Calculated properties

| crystal | space group | system | functional | volume [Å³ per atom] | measured |
|---|---|---|---|---|---|
| In3AsSb2 | P3m1, trigonal | - | GGA-PBEsol | 32 | - |
| Ga2NAs | R3m | - | PBE+D3(BJ) | 17 | - |
| ordered Zr0.5Ti0.5O2 | Cmmm, orthorhombic | +3% uniaxial strain along [001] | MACE-MPA-0 (machine-learned potential) | 12 | - |
| Bi2Mg2Ca | P-3m1, trigonal | - | GGA-PBEsol | 29 | volume 29.76 Å³/atom (diffraction) |
| ordered Si2.5Ge0.5N4 | Pm, monoclinic | +2.4% uniaxial strain along [010] | PET-MAD-S 1.6 (machine-learned potential) | 11 | - |
| ordered Mg0.6Zn0.4O | R-3m, rhombohedral | -3% biaxial strain in the (0001) plane | MACE-MPA-0+D3(BJ) (machine-learned potential) | 9 | - |
| Sc5BN6 | P3m1 | - | GGA-PBEsol | 13 | - |
| HfTiNbN3 | P3m1 | -1.6% biaxial strain in the (0001) plane | optB88-vdW | 11 | - |